CdSr2AsSb (Cmc21), under biaxial strain of +1.5% in the (010) plane, other dimensions fixed
functional: HSE06
theoretical lowest direct bandgap: 0.904 eV
strain-induced change in total energy: 4.213 meV per atom
average in-plane stress (tensile positive): 1.377 GPa

MgGeO3 (P21/m)
functional: HISS
theoretical lowest direct bandgap: 6.485 eV
measured: MgGeO3 (Pbca): optical gap 5.68 eV (polycrystal, 295 K, diffuse reflectance)

Al3Ga2InP6 (Pmm2)
functional: HSE06
theoretical lowest direct bandgap: 2.049 eV

magnesium hexafluorostannate (R-3)
functional: HSE06
theoretical lowest direct bandgap: 7.695 eV

MgRbP (P4/nmm)
functional: TASK
theoretical lowest direct bandgap: 3.477 eV

aluminum phosphide (P42/mnm), under uniaxial strain of +3% in the [001] direction, other dimensions fixed
functional: r2SCAN
theoretical lowest direct bandgap: 1.857 eV
measured: unstrained AlP (phase not stated): smallest direct gap 3.62 eV (77 K)

Al2In2SbAs3 (P-4m2)
functional: SCAN0
theoretical lowest direct bandgap: 1.897 eV

chalcopyrite magnesium germanium phosphide
functional: HSE06
theoretical lowest direct bandgap: 2.125 eV
measured: MgGeP2 (sphalerite, F-43m): band gap 2.0 eV

LiNaCsSb (R3m)
functional: r2SCAN
theoretical lowest direct bandgap: 0.571 eV

B7P2Bi3Sb2 (R3m), at 2.5 GPa
functional: TASK
theoretical lowest direct bandgap: 0.305 eV

W2InYO8 (P-3m1)
functional: evGW0@r2SCAN
theoretical lowest direct bandgap: 7.042 eV

1T-germanium diiodide, +0.75% (0001) biaxial strain
functional: r2SCAN+rVV10
theoretical lowest direct bandgap: 2.198 eV
measured: unstrained GeI2 (P-3m1): band gap 2.59 eV (optical measurement)

Cd6SeTe5 (P3m1)
functional: PBEsol+D3
theoretical lowest direct bandgap: 0.337 eV

GaLaOTe2 (Pca21), with the lattice vectors of LaGaOSe2
functional: r2SCAN
theoretical lowest direct bandgap: 0.292 eV

Zn4Cd3Se7 (R3m), under biaxial strain of +2% in the (0001) plane, other dimensions fixed
functional: HSE06
theoretical lowest direct bandgap: 1.656 eV
strain-induced change in total energy: 7.807 meV per atom
average in-plane stress (tensile positive): 2.341 GPa

Al4GaAs4Sb (Imm2)
functional: HSE06
theoretical lowest direct bandgap: 1.818 eV

Sn3Pb3SeS5 (Cm)
functional: LDA
theoretical lowest direct bandgap: 0.375 eV

GaInSc2N4 (P2/m)
functional: N12
theoretical lowest direct bandgap: 1.722 eV

Be2NaRbP2 (P4mm)
functional: MS1
theoretical lowest direct bandgap: 1.307 eV

Cd2Hg3Se5 (R3m)
functional: PBE0+SOC
theoretical lowest direct bandgap: 0.755 eV

IrBiS (P213)
functional: HSE06
theoretical lowest direct bandgap: 1.786 eV

Cd3Mg2Se5 (R3m)
functional: HLE17
theoretical lowest direct bandgap: 1.939 eV

SnIn2BeAs2P2 (C2), at 3 GPa
functional: HISS+SOC
theoretical lowest direct bandgap: 1.801 eV

Y2CBr2 (R-3m)
functional: HSE06+D3(BJ)
theoretical lowest direct bandgap: 1.644 eV